DFT results

Sn6Se2Te3S (space group C2) was studied in PET-MAD-S 1.6 (machine-learned potential) (remark: doubtful: the cells may differ in a second way, such as a distortion that only some of them made, so their differences needn't come from the stated change), where its cell volume per atom equals 30.2 Å3/atom.

CdSnP2 chalcopyrite was studied in PET-OMAD-S (machine-learned potential), where its cell volume per atom equals 25.0 Å3/atom.

Within vdW-DF3-opt1, Rb2CdSnBr6 (space group R3) is found to have a cell volume per atom of 33.9 Å3/atom.

Ni2PdO4 (space group Cmmm) was studied in HSE12s (remark: not the ground state), where its cell volume per atom equals 10.6 Å3/atom.

Within r2SCAN+D3(BJ), ScGe2 (space group Cmcm) (+1% equibiaxial strain in (001)) is found to have a cell volume per atom of 18.3 Å3/atom.

Al4Sb3As (space group R-3m) (under an applied pressure of 6 GPa) was studied in PET-MAD-S 1.6 (machine-learned potential), where its cell volume per atom equals 20.6 Å3/atom.

Within r2SCAN+rVV10, Ni2Sn3 (space group P-3m1) is found to have a cell volume per atom of 18.6 Å3/atom.

KTlTeSe4 (space group Cm) was studied in DFT-r2SCAN, where its cell volume per atom equals 30.5 Å3/atom.

Pb2Zn2STe3 (space group Pm) was studied in DFT (LDA), where its cell volume per atom equals 28.2 Å3/atom.

Within DFT-r2SCAN, YBiO4 (space group C2/c) is found to have a cell volume per atom of 13.2 Å3/atom.

thortveitite-type Sc2Ge2O7 was studied in DFT-PBEsol, where its cell volume per atom equals 12.4 Å3/atom.

When unstrained ZrN (Fm-3m) is measured, the volume is 11.99 Å³/atom (diffraction). B1 ZrN (uniaxial [111] strain of +3%) was studied in AM05, where its cell volume per atom equals 11.9 Å3/atom.